Computed values

crystal & symmetry & system & functional & remark & result & experiment \\
\hline
Ag$_3$Cd$_3$Sn$_2$ & Pmm2, No. 25 & under +2.25% shear between [001] and [100] & PBEsol & - & DOS within ~0.2 eV of E$_F$ 0.320 states/eV per atom; E(ε) − E(0) 0.490 meV per atom; shearing stress 0.355 GPa & - \\
GaS$_8$V$_4$ & F$\bar{4}$3m, No. 216 & - & CHGNet 0.3.0 (machine-learned potential) & - & atomic volume 17.6 Å3/atom & volume 17.34 Å³/atom (diffraction) \\
CrMoNaS$_4$ & P2/m, No. 10 & - & PBE & doubtful & density ρ 3.545 g/cm³; average nearest-neighbor distance 2.461 Å; a 5.754 Å; lattice parameter b 3.394 Å; lattice parameter c 7.418 Å; conventional-cell β 104.7 degrees & - \\
In$_9$Pb & C2, No. 5 & - & PBE+D3 & doubtful: it includes the strain energy of another functional's geometry & heat of formation 0.01 eV per atom & - \\
Al$_2$Ga$_2$NP$_3$ & Pm, No. 6 & - & PET-OMAD-S (machine-learned potential) & - & lowest ω$_{opt}$(Γ) (< 0 if imaginary) 81.20 cm-1 & - \\
SrCo2P2 & I4/mmm & +1.6% uniaxial strain along [001], other dimensions held & PBEsol & - & magnetic moment 0.13 μB/atom & - \\
Be$_3$O$_4$Zn & I$\bar{4}$2m, No. 121 & (001)-plane biaxial strain: +1.5% & PET-MAD-S 1.6 (machine-learned potential) & - & atomic volume 8.0 Å3/atom & - \\
β-Sn3N4 & P63/m & - & SCAN & - & theoretical energy gap 0.43 eV & Sn3N4 (γ, spinel, Fd-3m): band gap 1.55 eV \\
STe$_2$Zr$_3$ & R32, No. 155 & (0001)-plane biaxial strain: +1.6% & PBE & - & a 6.490 Å; lattice parameter c 11.11 Å; density ρ 6.897 g/cm³; average nearest-neighbor distance 2.817 Å; shortest Zr–X distance (X in the first shell) 2.798 Å; maximum first-shell bond length around zirconium 2.899 Å & - \\
ordered In$_{0.5}$Ga$_{0.5}$As & P3m1, No. 156 & - & PBE & without LO-TO splitting & top zone-centre optical mode 233 cm-1 & - \\
Ta5MoC3N3 & Imm2 & - & WC & - & DOS within ~0.4 eV of E$_F$ 0.264 states/eV per atom & - \\
BiO$_6$RuTi$_2$ & R3, No. 146 & - & SevenNet-0 (machine-learned potential) & without LO-TO splitting & top zone-centre optical mode 544 cm-1 & - \\
Mg3SeTe2 & P3m1 & - & GLLB-SC & - & theoretical energy gap 3.78 eV & - \\
BaCuNiAs2 & I-4m2 & - & PBE & - & heat of formation -0.57 eV per atom & - \\
ordered Na$_{0.5}$Li$_{0.5}$CoO$_2$ & Pmm2, No. 25 & - & PBEsol & without LO-TO splitting & top zone-centre optical mode 642 cm-1 & - \\
ordered Ge$_{0.5}$Si$_{0.5}$O$_2$ & P321, No. 150 & (0001)-plane biaxial strain: -1% & r2SCAN & - & a 5.054 Å; lattice parameter c 8.914 Å; density ρ 2.775 g/cm³; average nearest-neighbor distance 1.659 Å; shortest O–X distance (X in the first shell) 1.604 Å; maximum first-shell bond length around oxygen 1.742 Å & - \\